Simulation summary

r2SCAN predicts that MgCd₄O₅ in No. 87 has a V/N of 12.4 Å³ per atom. r2SCAN+rVV10 predicts that GeSi₁₃C₁₄ in No. 143 has a shear elastic modulus of 198 GPa and a modulus of elasticity in tension of 460 GPa. r2SCAN gives Y₁₆AlSi₁₁ in No. 81 a net spin moment of 0.00 Bohr magnetons per atom. HSE06 predicts that SrBi₂O₄ in No. 12 has a net spin moment of 0.00 Bohr magnetons per atom. r2SCAN predicts that MnCoSi₄ in No. 123 has a shear elastic modulus of 132 GPa and a modulus of elasticity in tension of 320 GPa. r2SCAN gives MgWO₄·H₂O in No. 2 a shear elastic modulus of 33 GPa and a modulus of elasticity in tension of 77 GPa. r2SCAN predicts that the TlMo₃Se₃(123̄0) surface in No. 176 has a γ_surf of 0.17 J/m^2. r2SCAN predicts that TlSrO2 in R-3m has a shear elastic modulus of 32 GPa and a modulus of elasticity in tension of 87 GPa. r2SCAN+rVV10 gives uranyl selenite (UO₂(SeO₃)) in No. 11 a density ρ of 6.36 g/cm3, a signed distance to the hull of all other phases (positive above) of -28 meV atom⁻¹ and an E_coh per atom of 5.51 eV atom⁻¹. r2SCAN predicts that LiNb₈O₁₀ in No. 25 has a ΔEf of -2.34 eV atom⁻¹. HSE06 gives SnIr2Te2Se in P21 a calculated lowest direct bandgap of 1.05 eV. r2SCAN predicts that NaHf₅Ti₂Si₇Te₇ in No. 9 has a Wulff shape elongation of 1.03, a flatness of the equilibrium crystal habit of 7.99, a fraction of the Wulff shape covered by the predominant {hkl} family of 78 %, a weighted surface energy of the Wulff shape of 0.28 J/m^2 and an ECS sphericity of 0.50. r2SCAN predicts that Ti₂Os in No. 164 has a V/N of 15.3 Å³ per atom. PBEsol predicts that BaNi2Pt6HgSi8 in P1 has a K0 of 135 GPa. r2SCAN+rVV10 predicts that Sr₄Al₂Ge₂S₃ in No. 164 has a V/N of 25.2 Å³ per atom. r2SCAN predicts that Co₃NiIr₂ in No. 189 has a ΔEf of -0.03 eV atom⁻¹. r2SCAN gives the (001) surface of TaSiAs in P4/nmm an E_vac − EF of 5.21 eV. r2SCAN gives the Y₁₅Ga₃TeS₁₁(11̄0) surface in No. 1 a γ_surf of 0.87 J/m^2. r2SCAN+rVV10 predicts that LiInF₄ in No. 60 has a shear elastic modulus of 38 GPa and a modulus of elasticity in tension of 98 GPa. r2SCAN predicts that Mn₃Al₄Si₃ in No. 129 has a net spin moment of 0.00 Bohr magnetons per atom. r2SCAN predicts that TaGe in No. 129 has a ΔEf of -0.17 eV atom⁻¹. r2SCAN gives the LN-type zinc metastannate(112̄0) surface an ionization potential of 7.21 eV. r2SCAN gives CoGe in P6/mmm a shear elastic modulus of 105 GPa and a modulus of elasticity in tension of 264 GPa. r2SCAN predicts that the (10-11) surface of Al3C in R-3m has a γ_surf of 1.38 J/m^2. In the lab, Mn5Ge3 (P63/mcm) shows an ordered moment of 2.6 μB (hexagonal D8_8 Mn5Si3-type, for Mn, magnetometry) and a saturation magnetisation of 1.24 T. r2SCAN predicts that Mn₅Ge₃ in No. 193 has a highest magnetic moment on any atom of 3.46 Bohr magnetons, a μ0M of 1.60 T, a Fermi-level spin polarization magnitude of 9 % and a magnetic energy difference ΔE = E_other − EFM (lowest-energy other order) of 13 meV per magnetic atom. the study of a defect (r2SCAN+rVV10, along one configuration coordinate) predicts that an As dopant on a Se site in In₂SeS₂ in No. 9 has a room-temperature spectral width of the acceptor emission of 0.41 eV and a HR factor of the defect of 27.5. r2SCAN gives 1T-chromium diselenide a K0 of 41 GPa. r2SCAN+rVV10 predicts that the GeNb₂Mo₂S₈(001) surface in No. 14 has an EA (semi-local DFT) of 3.89 eV and an IE (semilocal DFT) of 4.76 eV. r2SCAN+rVV10 gives ZnAlSbTe in No. 160 a V/N of 28.7 Å³ per atom. r2SCAN+rVV10 predicts that GaAl₂As₃ in No. 119 has a density ρ of 4.26 g/cm3, a signed distance to the hull of all other phases (positive above) of 3 meV atom⁻¹ and an E_coh per atom of 3.83 eV atom⁻¹. r2SCAN+rVV10 gives IrP₃O₉ in No. 188 a ΔEf of -1.93 eV atom⁻¹. HSE06 predicts that Ba3GeS4 in Pmn21 has a calculated lowest direct bandgap of 2.12 eV, a calculated Eg^SOC of 2.12 eV, a density ρ of 4.05 g/cm3 and a signed distance to the hull of all other phases (positive above) of 56 meV atom⁻¹.